Calculated properties

| compound | space group | case | expt. | theory | remark | result |
|---|---|---|---|---|---|---|
| BaMgCu2P2 | P-3m1 | - | - | GGA-PBEsol | - | density of states within about 0.2 eV of the Fermi energy 0.105 states/eV per atom |
| K2Au2ZrTe4 | C222 | - | - | HSE | - | strong-absorption onset (α = 10 μm⁻¹) 2.145 eV; reflectance (589 nm) 31.58 %; refractive index at a wavelength of 589 nm 3.515; extinction coefficient at 589 nm 0.406; refractive index at a wavelength of 193 nm 2.009; extinction coefficient at 193 nm 1.331 |
| Y5HfZn6 | Immm | - | - | PET-MAD-S 1.6 (machine-learned potential) | - | B_0 66 GPa |
| monoclinic NaHO | - | - | volume 10.98 Å³/atom (diffraction) | r²SCAN | - | volume per atom 10.5 Å³/atom |
| Pb4SbBr5 | C2/m | on the lattice of Ba4SbBr5 | - | r²SCAN | - | electron band mass 0.50 m_0 |
| C8H8O2Te2 | P-1 | - | - | rVV10 | - | density of states within about 0.4 eV of the Fermi energy 0.100 states/eV per atom |
| CoPd3Pt3 | R3m | - | - | GGA-PBEsol | - | density of states within about 0.2 eV of the Fermi energy 1.462 states/eV per atom; degree of spin polarisation around E_F -11.38 %; max. atomic spin moment m_s 2.001 μ_B |
| SrCa3Po4 | Pm-3m | - | - | PET-MAD-S 1.6 (machine-learned potential) | - | Voigt–Reuss–Hill shear modulus 24.08 GPa; polycrystalline Young's modulus (Hill) 59.31 GPa; elastic constant C11 79.94 GPa; elastic constant C12 15.31 GPa; elastic constant C44 19.74 GPa; Poisson's ratio ν_H in the Hill approximation 0.232 |
| TaMo2B2 | P4/mbm | +1.6% biaxial strain in the (001) plane | - | GGA-PBEsol | - | volume per atom 11.8 Å³/atom |
| C8H5ClN4 | P-1 | - | - | r2SCAN+D3(BJ) | - | lowest zone-centre optic mode frequency (negative when imaginary) 32.85 1/cm |
| ZnCdSe4 | P21/c | - | - | BLYP | - | volume per atom 25.7 Å³/atom |
| NbRh2Al5 | Cm | - | - | HSE | - | volume per atom 14.9 Å³/atom |
| SrCaMg4Al4N8 | P1 | +2.25% biaxial strain in the (001) plane | - | vdW-DF2 | - | energy relative to the unstrained structure 9.496 meV atom⁻¹; direction-averaged in-plane stress σ_ip (positive for tension) 5.223 GPa |
| CdZn4S2Se3 | R3m | under biaxial strain of +2.4% in the (0001) plane | - | PET-OMat-S (machine-learned potential) | - | energy relative to the unstrained structure 9.147 meV atom⁻¹; direction-averaged in-plane stress σ_ip (positive for tension) 2.530 GPa |
| Mg2Lu2Pt3 | R-3m | - | - | PET-OMat-S (machine-learned potential) | - | ΔH_f -1.03 eV atom⁻¹ |
| Ga7PAs4Sb2 | R3m | lattice parameters set to In7PAs4Sb2 values | - | PET-MAD-S 1.6 (machine-learned potential) | - | B_0 24 GPa |
| Ni4InSn2Sb | I4/mmm | - | - | HISS | - | volume per atom 17.4 Å³/atom |
| tin monosulfide (SnS) | P21/m | under biaxial strain of -2% in the (001) plane | unstrained SnS (α, orthorhombic): smallest direct gap 1.3 eV | TASK | - | calculated minimum direct band gap 1.651 eV |
| KBaP | F-43m | under biaxial strain of +1.2% in the (110) plane | - | AK13 | doubtful | electron band mass 1.41 m_0 |
| InAlSe2 | R-3m | - | - | TM | - | density of states within about 0.2 eV of the Fermi energy 0.107 states/eV per atom |
| CClAs | I4mm | under 1.5 GPa | - | HSE06+D3 | - | unit-cell edge length a 5.053 Å; lattice constant c 6.736 Å; crystallographic density D_x 2.364 g/cm³; mean nearest-neighbour (NN) spacing 1.627 Å; d_avg (As site to first-shell neighbours) 1.651 Å |
| Mo5Ni2 | C2/m | at 6 GPa | - | r²SCAN | - | maximum distance from Mo to its first-shell neighbors 2.943 Å; relative volume variation -2.291 % |
| Ga8As7Sb | I-42m | - | - | GGA-PBEsol | doubtful: the gap is so narrow that the bands may be inverted | m_h* (harmonic average over directions) 0.049 m_0 |
| SrNi2P2 | I4/mmm | under biaxial strain of +2.4% in the (110) plane | - | rMS-RPBEl | - | volume per atom 17.5 Å³/atom |
| Co2Si-type dinickel germanide | - | - | - | MS1 | - | density of states within about 0.4 eV of the Fermi energy 0.448 states/eV per atom |
| tetragonal bismuth titanate | - | under 2.5 GPa | Bi4Ti3O12 (Fmmm) at ambient pressure: volume 12.97 Å³/atom (diffraction) | PET-MAD-S 1.6 (machine-learned potential) | - | volume per atom 12.3 Å³/atom |
| C8H2I4O4 | C2/m | - | - | HSE06+D3(BJ) | - | calculated minimum direct band gap 3.379 eV |
| Fe4Pt3Pd | Pmmm | - | - | GGA-PBEsol | - | B_0 223 GPa |
| TiSn3SSe7 | Pm | under biaxial strain of -1.6% in the (001) plane | - | MGGAC | doubtful: so small a gap may close between the k-points | strong-absorption onset (α = 10 μm⁻¹) 1.313 eV; reflectance (589 nm) 28.19 %; refractive index at a wavelength of 589 nm 3.081; extinction coefficient at 589 nm 0.712; refractive index at a wavelength of 193 nm 2.319; extinction coefficient at 193 nm 2.205 |
| Cs2Na2HfTe4 | C222 | - | - | GGA-PBEsol | doubtful | electron band mass 1.19 m_0 |
| Sn2SeS3 | Pmc21 | - | - | r²SCAN | - | reflectance (589 nm) 45.58 %; refractive index at a wavelength of 589 nm 4.349; extinction coefficient at 589 nm 1.831; refractive index at a wavelength of 193 nm 1.286; extinction coefficient at 193 nm 1.991 |
| Ag4Au4Al | Cm | under biaxial strain of -2% in the (001) plane | - | r²SCAN | - | unit-cell edge length a 11.90 Å; lattice parameter b 4.063 Å; lattice constant c 8.683 Å; crystallographic density D_x 13.55 g/cm³; mean nearest-neighbour (NN) spacing 2.793 Å; d_min(Ag–first shell) 2.788 Å |